V2WSi6 [C222] by PBEsol → volume 12.8 Å³ per atom
Au5Cd [P-62m, No. 189] by PET-MAD-S 1.6 (machine-learned potential) → volume 18.2 Å³ per atom
Hf3TaBi2P2 [P3m1, No. 156] by HSE06 → volume 20.6 Å³ per atom
Sc2GeS [P63/mmc, No. 194] by LDA → volume 18.3 Å³ per atom
InGa3Te3S [P3m1, No. 156], (0001)-plane biaxial strain: -1% by SCAN+rVV10 → volume 29.0 Å³ per atom
TaMoAs2 [Imm2, No. 44], (100)-plane biaxial strain: +2% by rSCAN → volume 17.1 Å³ per atom
NaLi2P [Fm-3m] by PET-OMat-S (machine-learned potential) → volume 15.2 Å³ per atom
ZrCo2Ge [Immm, No. 71] by r2SCAN → volume 13.7 Å³ per atom
Na2HfTeO6 [R-3, No. 148] by HSE06 → volume 11.9 Å³ per atom
Co2PdSi2 [P4/mbm, No. 127] by HSE06 → volume 11.4 Å³ per atom
BeAg2TiS4 [I-42m, No. 121], under uniaxial strain of -3% in the [100] direction by r2SCAN → volume 20.1 Å³ per atom
PdAuZn [I4mm, No. 107], (001)-plane biaxial strain: +2.25% by r2SCAN → volume 15.2 Å³ per atom
Sc3Pd2Cu [P4/mmm, No. 123] by r2SCAN → volume 17.6 Å³ per atom
Ag2HgSiTe4 [Pmn21] by MACE-MPA-0 (machine-learned potential) → volume 32.8 Å³ per atom
CaMgFe4O6 [C2/m, No. 12] by HSE06 → volume 10.6 Å³ per atom
TiSn2Se6 [C2/m, No. 12], (001)-plane biaxial strain: -1% by r2SCAN+rVV10 → volume 24.9 Å³ per atom
ZrVW [P4/nmm, No. 129] by MACE-MPA-0 (machine-learned potential) → volume 17.4 Å³ per atom
laitakarite (Bi4Se2S) by BEEF-vdW → volume 32.1 Å³ per atom
Cs2K2Mg4Sb3As [I4mm, No. 107] by r2SCAN+SOC → volume 33.6 Å³ per atom
H4SnNCl3 [R3], at 1.5 GPa by LDA → volume 16.6 Å³ per atom
Mg3BN3 [P4/mmm, No. 123] by PBEsol → volume 10.7 Å³ per atom [measured: Mg3BN3 (P63/mmc): volume 12.46 Å³/atom (diffraction)]
InAlGa2As4 [Amm2, No. 38] by r2SCAN+D4 → volume 23.9 Å³ per atom
In3GaP3Sb [Pm] by PET-MAD-S 1.6 (machine-learned potential) → volume 26.4 Å³ per atom
CuAgCdSnS2Se2 [P1, No. 1] by PET-OMat-S (machine-learned potential) → volume 25.1 Å³ per atom